Calculated properties

- AgGaHfPd (F-43m, #216), cell parameters taken from HfPdCuGa: HISS N(E) within ~0.2 eV of EF 0.234 states/eV per atom, mean carrier speed at the Fermi energy 7.141 10⁵ m/s
- ordered Mg0.25Cd1.75C (P-43m, #215): MACE-MPA-0 (machine-learned potential) average volume per atom 17 A^3/atom
- AuCd-type IrMo: GGA-PBEsol average volume per atom 15 A^3/atom [measured: volume 14.64 Å³/atom (diffraction)]
- Nb3Rh (Pm-3n, #223), -0.5% [110] uniaxial strain: optPBE-vdW N(E) within ~0.2 eV of EF 0.812 states/eV per atom, strain energy per atom 0.313 meV/atom, uniaxial stress σ (positive in tension) -0.959 GPa
- La3N2S (P-3m1, #164): GGA-PBEsol average volume per atom 20 A^3/atom
- Ag2AuCaY2 (I4mm, #107): r²SCAN (remark: without LO-TO splitting) highest optical phonon frequency at Γ 195 cm-1
- AgMg2Pd (Fm-3m, #225): HSE06 N(E) within ~0.2 eV of EF 0.294 states/eV per atom, mean carrier speed at the Fermi energy 12.44 10⁵ m/s
- CdMn2O6Sn (R3, #146): mBEEF (remark: doubtful: it includes the strain energy of another functional's geometry) ΔEf -1.8 eV atom⁻¹
- monoclinic Cu2GeS3 (Cc), +0.8% uniaxial strain along [001]: GGA-PBEsol strain energy per atom 0.335 meV/atom, uniaxial stress σ (positive in tension) 0.752 GPa
- AgAlZr2 (I4/mmm, #139): PET-MAD-S 1.6 (machine-learned potential) (remark: without LO-TO splitting) highest optical phonon frequency at Γ 303 cm-1
- AsC2SeZr4 (P-6m2, #187): GGA-PBEsol intrinsic resistivity at 300 K 29 uOhm cm
- C54-Si2Ti, +1% (010) biaxial strain: HSE06 calculated energy band gap 0.0 eV [measured: unstrained Si2Ti (face-centred orthorhombic, Fddd): band gap 0 eV (a metal, no gap)]
- CdP4STl4 (R3m, #160), external pressure of 1 GPa: r²SCAN average volume per atom 27 A^3/atom
- AgSSeY (R-3m, #166): PET-MAD-S 1.6 (machine-learned potential) (remark: without LO-TO splitting) highest optical phonon frequency at Γ 295 cm-1
- B3P2Sb (P3m1, #156): r²SCAN K0 140 GPa
- HfN2Zn (P3m1, #156), uniaxial ε_[0001] = +4.5%, ε⊥ = 0: evGW0@r2SCAN calculated smallest direct gap 3.130 eV